Within HSE06, an N(Si)2 dangling-bond defect near the interfaces of Si₃N₄ with the polar faces of Al₀.₂₅Ga₀.₇₅N (5.5 Å into the amorphous Si3N4 from interface 1, the metal face, (0001), of Al0.25Ga0.75N against Si3N4, total charge 0, reaction: N• + H2 → N-H + H) (remark: one path at one site in one model; an end point may not be fully relaxed; the path dips below its end; not checked against measurements) is found to have an EFS − E(DB⁰) − E(H₂, gas) of 0.01 eV.
Within RPBE//rev-vdW-DF2, Mo(CO)₆(a) → Mo(CO)₅(a) + CO(a) on hydrogen-precovered molybdenum (110) at 4.6 H nm⁻² (supercell area of 1.75 nm²) (remark: the top lies below the separated reactants or products) is found to have an activation energy (Ea) relative to the adsorbed reactant state of -0.01 eV, an apparent activation energy relative to the gas-phase reactant of -2.12 eV and a change in apparent activation energy relative to the clean surface, both measured from the gas phase of 0.02 eV.
Within PBEsol, Pd migration along the Σ5 (310)[001] symmetric tilt grain boundary in fcc Au (remark: the same calculation in r2SCAN missed its lab check; may depend on the cell's width) is found to have a ΔE for moving the solute from its most stable bulk Au site to the segregation site (negative = downhill) of 0.03 eV.
Within transition-state theory on rev-vdW-DF2//r2SCAN+rVV10, pentakis(dimethylamido)tantalum adsorbed on Cu₂O(100) with 5.6×10¹⁴ cm⁻² bridging OH (copper native oxide model) (1.43 nm² cell, gas at 10 Pa) (remark: not checked against measurements) is found to have a log₁₀ of the equilibrium fractional surface coverage of the undissociated molecule at 250 °C, reactions excluded of -7.4.
Within transition-state theory on r2SCAN+rVV10, the reaction O-[C3H9Si]* + Hf(NEtMe)4 → O-Hf(NEtMe)3* + [C3H9Si]NEtMe (Hf(NEtMe)4 = tetrakis(ethylmethylamido)hafnium) at a full inhibitor layer of (dimethylamino)trimethylsilane (bound by SiMe3(NMe2) + H* → SiC3H9* + C2H7N; 2.8 per nm²) on amorphous SiO2 with 4.1 OH per nm² (1.45 nm² cell, gas at 10 Pa) (remark: not checked against measurements; a higher saddle may lie on the way; from a constrained structure, not a true saddle; one patch of a glass that a learned potential made; the slab has a lower form; with estimated vibrations) is found to have a log10 of the prefactor of the reaction from the adsorbed state in s⁻¹ at 250 °C of 8.7 and a log10 of the surface reaction rate constant relative to the adsorbed state, k in s⁻¹, T = 250 °C of -16.8.
The O atom (of those within 4 Å) whose 1s level changes most at an O vacancy holding one H (charge +1) in InGaZnO₄ with an amorphous structure was studied in r2SCAN (remark: such values missed their lab check; a learned potential made the glass; some sites aren't minima in HSE06; some sites include a lasting rearrangement of the glass), where its size of the quadrupole coupling C_Q of ¹⁷O (mean over the 4 sites where it's bonded to 1 In, 1 Ga and 2 Zn) equals 1.85 MHz and its ¹⁷O C_Q magnitude (mean of the 3 sites with 1 In and 3 Zn neighbors) equals 2.44 MHz.
Within optB88-vdW//rev-vdW-DF2, adsorbed SiBr on the silicon-terminated (210) surface of TiSi (indexed with b < c < a) (remark: the same calculation in rev-vdW-DF2 missed its lab check; some starts fell apart, so it may be short-lived) is found to have a formation energy relative to SiH₄(g), HBr(g) and H₂(g) of -1.27 eV.
the reaction Ru(CH2CHCHCH2)(PhEt)* + O* → Ru(PhEt)* + CH2CHCHCH2O* on Ru(10-15) (PhEt: ethylbenzene) was studied in harmonic transition-state theory on rev-vdW-DF2 (remark: this method missed its lab check on barriers; only an estimate, as no saddle converged), where its base-10 logarithm of the per-site forward rate constant in s⁻¹ at 200 °C and unit coverages equals 1.5, its base-10 logarithm of the per-site forward rate constant in s⁻¹ at 300 °C and unit coverages equals 3.4, its base-10 logarithm of the per-site forward rate constant in s⁻¹ at 400 °C and unit coverages equals 4.8 and its lg(k_rev/s⁻¹) at 300 °C, site-normalised, unit coverages equals -1.5.
Within RPBE, Heusler AlNi₂V (remark: the lattice has imaginary phonons at 295 K in one or more functionals) is found to have an a of 5.8477 Å. Measurements on it find a = 5.803 Å (experimental value quoted from da Rocha et al.).
the gas-phase dissociative electron attachment e⁻ + ZnMe(OPh) → Zn(OPh)⁻ + CH3 was studied in B2GP-PLYP-D3(BJ)//ωB97X-D3(BJ) (remark: not checked against measurements), where its thermodynamic threshold energy at 0 K equals 0.93 eV.
Within HSE06, V_O in a-In-Ga-Zn-O (In:Ga:Zn = 1:2:1) (mean over 3 sites with 2 In + 1 Ga around the O site) (remark: a learned potential made the glass; not checked against measurements) is found to have a minimum activation energy for a single vacancy jump, charge state +2 of 0.44 eV.
Within r2SCAN, an O atom (bonded to 2 In and 1 Ga; 3.31 Å from the defect) at an O vacancy (charge 0; the missing O was bonded to 3 In and 1 Ga; nearest metals In at 1.4 Å, Ga at 2.1 Å, In at 2.3 Å, In at 2.6 Å and Zn at 3.3 Å) in amorphous phase of In-Ga-Zn-O with 3:2:1 cation stoichiometry (remark: such values missed their lab check; a learned potential made the glass; it may ionize in a larger cell) is found to have a ¹⁷O QCC (C_Q) of 5.58 MHz and a ηQ of 0.41.